Formula, Symmetry, experimental value, Theory, Result
Sb2SeS2, "P2_1, monoclinic", -, r2SCAN+rVV10, density ρ 4.69 g/cm³; cohesive energy Ec 3.15 eV/atom
LaCrOSe, P4/nmm, -, r²SCAN, density ρ 6.23 g/cm³; energy relative to the most stable decomposition products 68 meV/atom; cohesive energy Ec 5.45 eV/atom
K3NbAs2, Ibam, -, r²SCAN, E_form -0.53 eV/atom
W3Se2Br12, "P-1, triclinic", -, r2SCAN+rVV10, mean atomic volume 28.2 Å3/atom
K2Hg2O3, "Pmmn, orthorhombic", -, r²SCAN, density ρ 5.64 g/cm³; energy relative to the most stable decomposition products 63 meV/atom; cohesive energy Ec 2.50 eV/atom
Th3As4, I-43d, -, r²SCAN, density ρ 9.37 g/cm³; energy relative to the most stable decomposition products -115 meV/atom; cohesive energy Ec 5.74 eV/atom
ordered Cs0.5Na0.5H, "C2/c, monoclinic", -, r²SCAN, total magnetic moment per atom 0.00 μB/atom
Eu3O2(OH)2, "R-3m, rhombohedral", -, GGA-PBE, total magnetic moment per atom 2.33 μB/atom
CsInTe2, "C2/c, monoclinic", CsInTe2 (I4/mcm): band gap 2.16 eV, r²SCAN, calculated E_gap 1.99 eV
CaMg2FeNi8, R-3m, -, r²SCAN, density ρ 6.40 g/cm³; energy relative to the most stable decomposition products 31 meV/atom; cohesive energy Ec 4.06 eV/atom; density of states at the Fermi energy 0.68 per eV per atom
magnesium alanate, "P-3m1, trigonal", -, G0W0 with the Bethe-Salpeter equation (from r2SCAN), lowest G₀W₀-BSE excitation energy at Q = 0 7.10 eV; calculated binding energy of the exciton associated with the optical gap 0.94 eV
H3B7O9, "R3, rhombohedral", -, GGA-PBE, density ρ 0.73 g/cm³; cohesive energy Ec 5.99 eV/atom
CoB, P213, CoB (Pnma): volume 7.86 Å³/atom (diffraction), r²SCAN, mean atomic volume 7.8 Å3/atom
CrAs2O7, "P-1, triclinic", -, r2SCAN+U, E_form -1.53 eV/atom
2H-tungsten disulfide, "P6_3/mmc, hexagonal", -, r²SCAN, total magnetic moment per atom 0.00 μB/atom
Lu3Cd, P63/mmc, -, r²SCAN, largest atomic magnetic moment 0.11 Bohr magnetons; μ0M 0.06 T; magnitude of the spin polarization at the Fermi level 45 %; min(E_non-FM) − EFM 1.3 meV per magnetic atom
NaScSnF6, C2/c, -, r²SCAN, mean atomic volume 15.6 Å3/atom
AuHg3As2Cl, "R-3m, rhombohedral", -, r2SCAN+rVV10, E_form -0.14 eV/atom
Rb2NiMnCl6, P4/mmm, -, "r2SCAN+U fit to orders, Monte Carlo", T_N (fit to magnetic configurations) 213 K
Hg3PI3, "Pm, monoclinic", -, r2SCAN+rVV10, mean atomic volume 33.6 Å3/atom
KAuS, Cmcm, -, GGA-PBE, E_form -0.78 eV/atom
Ba2CaZr2O7, "Cmc2_1, orthorhombic", -, r²SCAN, calculated direct gap Eg^dir 4.18 eV
germanium dichloride, "P6_2, hexagonal", -, rev-vdW-DF2, calculated direct gap Eg^dir 3.18 eV
Ir2Al2Si, "P-3m1, trigonal", -, r²SCAN, E_form -0.80 eV/atom